First-principles data

Q: What does r2SCAN+rVV10 give for a (110)-oriented surface of Pd4Cu5 (I4/mmm) (thickness t = 22.6 Å)?
A: The density of states within about 0.2 eV of the Fermi level is 0.487 states/eV per atom.

Task: estimate the DFT-r2SCAN result for a neutral chlorine monovacancy (VCl) (2-fold site) in PbCdOCl2 (P2_1/c) (40 atoms/cell).
Answer: net spin moment of the cell 1 μB and largest spin moment on one atom 0.092 μB

Task: estimate the r2SCAN+SOC result for a tantalum substitutional on zirconium (TaZr) (next to 12 Zn and 4 Zr) in ScZr3Zn8 (P3m1) (1/9 substitution).
Answer: substitution energy 0.7 eV

Q: What does DFT-PBEsol give for Hf2Nb2Ti3C7 (R-3m)?
A: The bulk modulus is 274 GPa.

Task: estimate the r2SCAN+rVV10 result for Te substituting for S (site 1 of 3) in Cd5Zn3S3Se5 (P3m1) (1 in 9).
Answer: substitution energy 0.5 eV

Task: estimate the DFT-r2SCAN result for a neutral interstitial hydrogen atom (H_i) in Na2TlBiI6 (R3) (30-site supercell, all Δμ = 0 relative to the elemental phases).
Answer: defect formation energy 1.7 eV

Q: What does DFT-r2SCAN give for a (110) film of MgNi2Ga (about 8 Å thick, with Al for the outermost Ga) (remark: doubtful)?
A: The density of states within about 0.2 eV of the Fermi level is 0.462 states/eV per atom.

Task: estimate the DFT-PBEsol result for Fe4Co3Pd (I4/mmm).
Answer: energy of formation 0.0 eV per atom

Task: estimate the DFT-PBEsol result for Fe2Ni7 (P-62m).
Answer: density of states within about 0.4 eV of the Fermi level 1.078 states/eV per atom, spin polarisation near the Fermi level -48.51 % and largest spin moment on one atom 2.661 μB

Q: What does DFT (LDA) give for TaSn2S6 (C2/m) (remark: doubtful: it includes the strain energy of another functional's geometry)?
A: The energy of formation is -0.7 eV per atom.

Task: estimate the DFT-r2SCAN result for RuAgBi2O6 (R3).
Answer: lattice constant a 5.843 Å and lattice constant c 14.18 Å

As measured, ZnAl2Se4 (I-4) has a volume of 23.58 Å³/atom (diffraction).
Q: What does DFT-r2SCAN give for ZnAl2Se4 (I-42m)?
A: The volume is 24 Å³ per atom.

Q: What does PET-OMat-S (machine-learned potential) give for a (100)-oriented surface of Nb2Co2In (P4/mbm) (thickness t = 10.5 Å)?
A: The surface energy is 1.9 J/m².

Task: estimate the r2SCAN+rVV10 result for Au4FBr3 (Cmm2).
Answer: theoretical widest gap near the Fermi level 1.312 eV and theoretical gap between filled and empty levels 1.312 eV

Q: What does DFT-r2SCAN give for a neutral Ni-on-P antisite in Ba2NiP (R3m) (28-atom cell)?
A: The mean outward shift of the defect site's first shell of neighbours is 0.154 Å and the largest shift of a host atom is 0.154 Å.

Task: estimate the DFT-r2SCAN result for As substituting for Ge (5-fold site) in Ba2MgAu4Ge3 (C222) (1 in 9).
Answer: density of states within about 0.4 eV of the Fermi level 0.386 states/eV per atom

Q: What does r2SCAN+rVV10 give for a sheet of BeTlSbCl6 (P3) (2 layers)?
A: The mean electron mass is 6.62 electron masses.

Q: What does rVV10 give for neutral antimony on the germanium site (SbGe) in GaGeSb (P-3m1) (24-site supercell, all Δμ = 0 relative to the elemental phases) (remark: doubtful: it includes the strain energy of another functional's geometry)?
A: The defect formation energy is 0.9 eV.

Task: estimate the DFT-HSE06 result for InGaAl2N3P (Cm).
Answer: theoretical band gap 0.6 eV

Task: estimate the DFT-r2SCAN result for In2SbAsS6Se2 (P1).
Answer: hole mass (harmonic mean over directions) 0.998 m_e and energy of mixing from InAsS3Se and InSbS3Se in the P1 structure 1.931 meV/atom

Task: estimate the DFT-HSE06 result for a neutral platinum monovacancy (VPt) (site 2 of 3) in Ti5Pt5Ge3Si2 (Imm2) (30 atoms/cell).
Answer: theoretical widest gap near the Fermi level 0.855 eV and theoretical gap between filled and empty levels 0.855 eV

Task: estimate the SCAN result for an iridium substitutional on silicon (IrSi) in NiSi2 (Fm-3m) (1/16 substitution) (remark: doubtful: it includes the strain energy of another functional's geometry).
Answer: substitution energy -0.1 eV

Task: estimate the PBEsol+SOC result for an iridium substitutional on nickel (IrNi) in O1-NiO2 (1/9 substitution) (remark: doubtful).
Answer: net spin moment of the cell 0.066 μB and largest spin moment on one atom 0.014 μB

Q: What does DFT-r2SCAN give for a (100)-oriented surface of Au3Ag7 (C2/m) (thickness t = 14.4 Å)?
A: The work function is 4.4 eV.